Compound & Space group & Functional & Theoretical band gap [eV] & experiment \\
\hline
TiAu4 & I4/m, tetragonal & r2SCAN meta-GGA & 0.00 & - \\
MnIr2 & Cm & r2SCAN meta-GGA & 0.00 & - \\
MgZn3Te4 & Pmn21, orthorhombic & DD-r2SCANH with spin-orbit coupling & 2.58 & MgZn3Te4 (alloy, F-43m): band gap = 2.4 eV (UV-vis-NIR transmittance) \\
stetindite (CeSiO4) & - & DD-r2SCANH with spin-orbit coupling & 3.54 & - \\
SrCa3Hf4O12 & Pm & an optimally tuned hybrid with spin-orbit coupling & 6.85 & - \\
CsCOF3 & P21/c, monoclinic & HSE06 hybrid DFT & 8.30 & - \\
ScRuZn2 & Fm-3m & r2SCAN meta-GGA & 0.00 & - \\
Ca3SiO5 & P63mc & HSE06 hybrid DFT & 4.37 & - \\
PbGe2I6 & R-3, rhombohedral & HSE06 hybrid DFT & 2.68 & - \\
CuNi(CN)4 & Cmcm, orthorhombic & HSE06 hybrid DFT & 3.83 & band gap = 2.7 eV (powder, diffuse reflectance edge) \\
SrGeTeO6 & P312, trigonal & r2SCAN meta-GGA & 4.03 & - \\
MgCN2 & R-3m & HSEsol & 5.06 & - \\